Simulation summary

Formula & Space group & Case & Method & Remark & Result & observed \\
\hline
GaNaSSe & - & ultrathin sheet & DFT (PBE) & - & density of states within about 0.2 eV of the Fermi energy 1.301 states/eV per atom & - \\
SnHgCO & R3m, no. 160 & - & r2SCAN meta-GGA & - & lattice parameter a 3.577 Å; lattice parameter c 18.04 Å; mass density 8.655 g/cm³; ⟨d$_{NN}$⟩ 2.088 Å & - \\
SnWO$_{4}$ & Pnna, no. 52 & - & r2SCAN meta-GGA & - & direction-averaged hole mass m$_{h}$ (harmonic mean) 1.851 m_e & - \\
In$_{9}$Ni$_{2}$K & P6/mmm, no. 191 & +2% (11$\bar{2}$0) biaxial strain, out-of-plane dimension fixed & DFT (PBEsol) & - & ⟨d$_{NN}$⟩ 2.821 Å; minimum first-shell coordination distance d$_{min}$ of K 3.860 Å; maximum first-shell K–neighbour separation r$_{max}$ 4.414 Å & - \\
AlGa$_{3}$P$_{4}$ & Pmm2, no. 25 & uniaxial strain ∥ [001]: -3% & DFT (PBE) & - & maximum first-shell Al–neighbour separation r$_{max}$ 2.372 Å; average transverse strain 0.952 % & - \\
SnSi$_{5}$ & P2/m, no. 10 & - & PET-OMAD-S (machine-learned potential) & without LO-TO splitting & maximum zone-center phonon frequency (no LO-TO splitting) 486 cm-1 & - \\
V$_{3}$SnGe$_{4}$ & P$\bar{4}$3m, no. 215 & in the SnSi$_{3}$Ge$_{4}$ lattice & DFT (PBEsol) & - & ⟨d$_{NN}$⟩ 2.434 Å; average distance from the V site to its 4 nearest neighbors 2.399 Å & - \\
L12 Ni3Fe & Pm-3m & -1% biaxial strain in the (001) plane & EAM (force field) & - & volume 11.0 Å³/atom & unstrained Ni3Fe (Pm-3m): volume 11.14 Å³/atom (diffraction) \\
1T-GeSe$_{2}$ & P$\bar{3}$m1, no. 164 & in the SnSe$_{2}$ lattice & optB88-vdW & - & minimum optical phonon frequency ω$_{min}$ at the Γ point (imaginary modes negative) 89.49 cm-1 & - \\
Al$_{2}$SeS & R3m, no. 160 & in the Ga$_{2}$SeS lattice & r²SCAN+D3(BJ) & - & calculated E$_{g}$ (direct) 2.777 eV & - \\
SnZn$_{2}$GeO$_{6}$ & C2/m, no. 12 & uniaxial strain ∥ [001]: -1% & LAK & - & calculated band gap 2.41 eV & - \\
VTi2NbSi8 & Amm2 & - & PET-OMAD-S (machine-learned potential) & - & ΔH$_{f}$ -0.57 eV per atom & - \\
AuSr$_{2}$N & Cmcm, no. 63 & - & r2SCAN meta-GGA & - & volume 23.6 Å³/atom & volume 23.61 Å³/atom (diffraction) \\
PbGeO2Te & I4mm & - & DFT (PBEsol) & - & ΔH$_{f}$ -0.73 eV per atom & - \\
ZnO & F$\bar{4}$3m, no. 216 & - & r2SCAN meta-GGA & - & ΔH$_{f}$ -1.65 eV per atom & ZnO (zincite, P63mc): formation enthalpy -348 kJ/mol (298 K) \\
V$_{3}$MoO$_{8}$ & C2/m, no. 12 & - & rev-vdW-DF2 & - & density of states within about 0.4 eV of the Fermi energy 0.607 states/eV per atom; spin polarization near E$_{F}$ 55.72 %; largest single-site spin moment (m$_{max}$) 1.318 μB & - \\
CsNaH2O2 & Pm & - & SevenNet-l3i5+D3(BJ) (machine-learned potential) & without LO-TO splitting & maximum zone-center phonon frequency (no LO-TO splitting) 3723 cm-1 & - \\
InP & P$\bar{6}$m2, no. 187 & - & PET-OMAD-S (machine-learned potential) & - & elastic Debye temperature θ$_{D}$ 242.4 K & InP (zincblende, F-43m): Debye temperature 321 K (0 K) \\
Ga$_{5}$P$_{2}$As$_{2}$Sb & Cm, no. 8 & - & DFT (PBEsol) & - & volume 22.6 Å³/atom & - \\
Bi$_{3}$Sb$_{5}$ & Cm, no. 8 & Cm-type order, 42% pairs of dissimilar atoms & SevenNet-l3i5 (machine-learned potential) & - & ΔH$_{f}$ 0.00 eV per atom & - \\
Al$_{5}$CuNi$_{3}$Ru & P4mm, no. 99 & applied [100]–[001] shear of +2.4% & r2SCAN meta-GGA & - & density of states within about 0.2 eV of the Fermi energy 0.304 states/eV per atom; strain-induced change in total energy 2.513 meV per atom; shearing stress (τ) 2.792 GPa & - \\
In2GaAlAs4 & P3m1 & - & DFT (PBE) & - & volume 26.6 Å³/atom & - \\
WMoSe2Te2 & Pm & -2% uniaxial strain along [100] & rev-vdW-DF2 & - & maximum first-shell Se–neighbour separation r$_{max}$ 2.643 Å; average transverse strain 0.640 % & - \\
Al6PAs2Sb3 & P3m1 & +2.25% biaxial strain in the (0001) plane & PET-OMat-S (machine-learned potential) & - & minimum optical phonon frequency ω$_{min}$ at the Γ point (imaginary modes negative) 36.79 cm-1 & - \\